First-principles data

formula	symmetry	system	theory	remark	result	lab value
Fe₆Co₆PtNi	P4mm	+1% biaxial strain parallel to (100)	EAM (force field)	-	total energy per atom referenced to zero strain 0.961 meV per atom; average of the two in-plane principal stresses (tension taken as positive) 1.352 GPa	-
KLaSiS4	P21/m	+1.2% biaxial strain in the (001) plane	r2SCAN	-	cell length a 6.690 Å; cell parameter along the b axis 6.697 Å; c-axis lattice parameter 8.648 Å; density 2.998 g/cm3; average nearest-neighbor distance ⟨dNN⟩ 2.397 Å; minimum distance from Si to its nearest neighbors 2.101 Å	unstrained KLaSiS4 (monoclinic): density = 3.127 g/cm³ (single crystal, from X-ray cell)
Ag2CuSn	Pmm2	-	PET-MAD-S 1.6 (machine-learned potential)	-	mean atomic volume 17.3 A^3/atom	-
CoPdNi2Ge4	Pm	-	PET-OMat-S (machine-learned potential)	-	lowest ω_opt(Γ) (< 0 if imaginary) 96.53 cm⁻¹	-
P-AuBr	-	-4.5% uniaxial strain parallel to [100]	PBE+D3(BJ)	-	lowest ω_opt(Γ) (< 0 if imaginary) 20.39 cm⁻¹	-
AlN	P6̄m2	-	rev-vdW-DF2	-	mean atomic volume 11.9 A^3/atom	AlN (P63mc): volume = 10.43 Å³/atom (diffraction)
In3GaAsSb3	Amm2	-	PET-MAD-S 1.6 (machine-learned potential)	without LO-TO splitting	highest optical phonon frequency at Γ 206 cm⁻¹	-
TiS₂	P3̄m1	-	LDA	-	mean atomic volume 17.3 A^3/atom	volume = 19.14 Å³/atom (diffraction)
PbSnO₂	Pma2	-	LDA (VWN)	-	calculated bandgap energy 1.47 eV	-
GaAs	P4/mmm	-	PBE	-	compression modulus 54 GPa	GaAs (cubic, F-43m): bulk modulus = 75 GPa
Mg₃B₅C	Amm2	-	RPBE	-	formation energy -0.10 eV atom⁻¹	-
Y₂Sc₃GaN₆	C2/m	-	PBE	-	calculated smallest direct gap 1.371 eV	-
Pt₆Ge₂Si	P6̄2m	-	LDA	-	calculated bandgap energy 0.00 eV	-
PdFeZn₂	P4/mmm	fixed PdPtZn₂ cell	r2SCAN	-	DOS within ~0.2 eV of EF 0.527 states/eV per atom; mean Fermi speed 4.736 10⁵ m/s; spin polarization near EF -36.88 %; maximum site-projected spin moment 3.034 Bohr magnetons	-
NbW₃Se₈	Pmm2	-	PBE	-	calculated bandgap energy 0.00 eV	-
MnHgS₂	P3m1	-	MACE-MPA-0 (machine-learned potential)	not the ground state	formation energy -0.34 eV atom⁻¹	-
HfSnS₄	P3̄m1	at 0.5 GPa	LDA+SOC	-	electron effective mass m* 0.42 mₑ	-
GeSi₅N₈	R3̄m	+2.4% equibiaxial strain in (0001), other strain components zero	PBE	-	total energy per atom referenced to zero strain 21.91 meV per atom; average of the two in-plane principal stresses (tension taken as positive) 16.14 GPa	-
TlAu₂CrF₆	Fm3̄m	-	PBE+U	-	mean atomic volume 17.1 A^3/atom	-
WMoN₂	P3̄m1	-	PBEsol	-	DOS within ~0.2 eV of EF 0.431 states/eV per atom; mean Fermi speed 7.474 10⁵ m/s; polycrystalline shear modulus in the Voigt-Reuss-Hill approximation 251.0 GPa; E_Hill 621.8 GPa; C11 650.0 GPa; C12 242.1 GPa	-
B2 ScRu	-	-3% uniaxial strain parallel to [110]	PBE	-	DOS within ~0.2 eV of EF 0.923 states/eV per atom; mean Fermi speed 5.086 10⁵ m/s; total energy per atom referenced to zero strain 6.462 meV per atom; longitudinal stress in uniaxial tension (+) or compression (−) -4.199 GPa	-
WSe3	P6/mmm	-	r2SCAN	-	compression modulus 63 GPa	-
MnRhLi₂	Fm3̄m	at 3 GPa	r2SCAN	-	net magnetic moment μ 1.14 μ_B/atom	-
MnZn₂VF₁₀	P2₁/c	-	r2SCAN	-	maximum site-projected spin moment 3.810 Bohr magnetons	-
Li₂WO₃	C2/c	-	PBE	-	formation energy -1.96 eV atom⁻¹	-
Ni6BSi2	P-62m	+1% biaxial strain in the (0001) plane, other dimensions held	PBE+D2	-	DOS within ~0.2 eV of EF 0.473 states/eV per atom	-
NiCo₂S₄	C2/m	-	PET-OMat-S (machine-learned potential)	-	polycrystalline shear modulus in the Voigt-Reuss-Hill approximation 46.92 GPa; E_Hill 123.0 GPa; Hill-averaged Poisson ratio 0.310; polycrystalline longitudinal sound velocity 5.769 km/s; transverse sound velocity vt of the polycrystalline aggregate 3.025 km/s; elastic-constant Debye temperature TD 416.9 K	-
Pd	Fm3̄m	+0.5% uniaxial strain parallel to [111]	r2SCAN	-	mean atomic volume 15.0 A^3/atom	unstrained Pd (Fm-3m): volume = 14.71 Å³/atom (diffraction)
Ni	P6₃/mmc	ferromagnetic	PBEsol	-	density of states at the Fermi level 1.793 states/eV per atom; mean Fermi speed 2.124 10⁵ m/s; spin polarization near EF -81.47 %; maximum site-projected spin moment 0.695 Bohr magnetons	Ni (Fm-3m): ordered moment = 0.62 μB (for Ni, neutron scattering)
Mo₄SSe₇	Pm	ε = +2.4% along [100], all other strain components zero	PET-MAD-S 1.6+D3(BJ) (machine-learned potential)	-	total energy per atom referenced to zero strain 5.966 meV per atom; longitudinal stress in uniaxial tension (+) or compression (−) 3.835 GPa	-
ZrMoRu2N2	P4mm	at 2 GPa	LDA	-	DOS within ~0.2 eV of EF 0.769 states/eV per atom	-
palladosilicide (Pd₂Si)	-	-3% biaxial strain parallel to (0001)	LDA	-	strain perpendicular to the (0001) plane 5.146 %	-